Formula	Space group	System	Theory	Remark	Result	experiment
La4Pt3Au	No. 25	-	BEEF-vdW	-	theoretical band gap Eg 0.00 eV	-
CsCoS2	No. 71	(100) biaxial strain, ε∥ = -2.25%, ε⊥ = 0	DFT (r2SCAN)	-	electronic DOS in a window of about ±0.2 eV centered on the Fermi energy 0.389 states/eV per atom; spin polarization near the Fermi level 54.26 %; maximum atom-resolved spin moment 2.444 μB; elastic strain energy 3.730 meV/atom; average in-plane normal stress (+ tensile, − compressive) -0.905 GPa	-
Na2Sb2SeS3	No. 12	-	MS-B86bl	-	average electron effective mass 0.26 m₀	-
Co5In2Ni	R3m	on the lattice of Co5Pd2Ni	DFT-PBEsol	-	electronic DOS in a window of about ±0.2 eV centered on the Fermi energy 0.962 states/eV per atom; spin polarization near the Fermi level -57.61 %; maximum atom-resolved spin moment 1.690 μB	-
cristobalite-type GeO2	No. 92	uniaxial strain ∥ [100]: +2%	hybrid DFT (HSE06)	-	cell volume per atom 15.9 Å³/atom	unstrained GeO2 (P42/mnm): volume 9.21 Å³/atom (diffraction)
InAu2Sb	P21/m	-	hybrid DFT (HSE06)	doubtful: it includes the strain energy of another functional's geometry	heat of formation -0.09 eV per atom	-
MgCdZn5O7	No. 160	-	DFT (r2SCAN)	-	average electron effective mass 0.21 m₀	-
WGaCl6	No. 216	-	hybrid DFT (HSE06)	-	electronic DOS in a window of about ±0.2 eV centered on the Fermi energy 0.964 states/eV per atom	-
CdP2	No. 33	-	hybrid DFT (HSE06)	-	theoretical Eg^dir 2.461 eV; mh* (harmonic average over directions) 0.554 m₀	CdP2 (P43212): band gap 2.02 eV (single crystal, 293 K)
Li2PbO3	Cmc21	-	HSE06@PBE	-	theoretical Eg^dir 2.531 eV	-
ZrSnTe10	Amm2	at 6 GPa	r²SCAN+rVV10	-	theoretical band gap Eg 0.00 eV	-
Fe2As2N3Br3	P1	-	DFT-PBEsol	-	theoretical Eg^dir 0.473 eV	-
TiTa2SnSe8	P2/m	-	r²SCAN+rVV10	-	⟨dNN⟩ (Ti site, 6-fold coordination) 2.588 Å	-
Sr2Ca2Sb2S	No. 139	[001]–[110] shear strain: +4.5%	GLLB-SC	-	mh* (harmonic average over directions) 0.421 m₀	-
Cd6LaSc	No. 123	-	DFT (r2SCAN)	-	electronic DOS in a window of about ±0.2 eV centered on the Fermi energy 0.373 states/eV per atom	-
La2Ru3CoGa4	No. 115	-	vdW-DF3-opt2	-	electronic DOS in a window of about ±0.2 eV centered on the Fermi energy 0.503 states/eV per atom	-
Co3Al2	No. 123	-	DFT (LDA)	-	theoretical band gap Eg 0.00 eV	-
Fr2AsOF5	No. 107	-2.4% uniaxial deformation along [110], cell otherwise fixed	HISS	-	theoretical Eg^dir 6.228 eV; mh* (harmonic average over directions) 2.440 m₀	-
Bi2PbO5	No. 36	-	DFT (LDA)	doubtful: it includes the strain energy of another functional's geometry	heat of formation -1.30 eV per atom	-
Pd5AuIn4	No. 123	(100) biaxial strain, ε∥ = +3%, ε⊥ = 0	DFT (r2SCAN)	-	average nearest-neighbor distance ⟨dNN⟩ 2.857 Å; minimum first-shell distance around Pd 2.799 Å; distance from palladium to the furthest atom in its first coordination sphere 3.399 Å	-
ordered Hf0.75Ti0.25O2	No. 115	-	DFT (r2SCAN)	-	theoretical Eg^dir 2.755 eV	-
TaNb2MoS8	No. 25	P = 1.5 GPa	r²SCAN+D3(BJ)	-	lattice parameter a 3.277 Å; cell length b 11.96 Å; cell length c 5.684 Å; volumetric mass density 5.363 g/cc; average nearest-neighbor distance ⟨dNN⟩ 2.437 Å; minimum first-shell distance around S 2.420 Å	-
C3Br3N3	No. 15	-	rVV10	without LO-TO splitting	highest-frequency Γ mode without LO–TO splitting 1412 cm-1	C3Br3N3 (Pmmn): highest zone-centre phonon 2190 cm⁻¹ (polycrystal, 78 K, Raman)
Hg2MgZn3S6	No. 6	-	hybrid DFT (HSE06)	-	theoretical band gap Eg 1.87 eV	-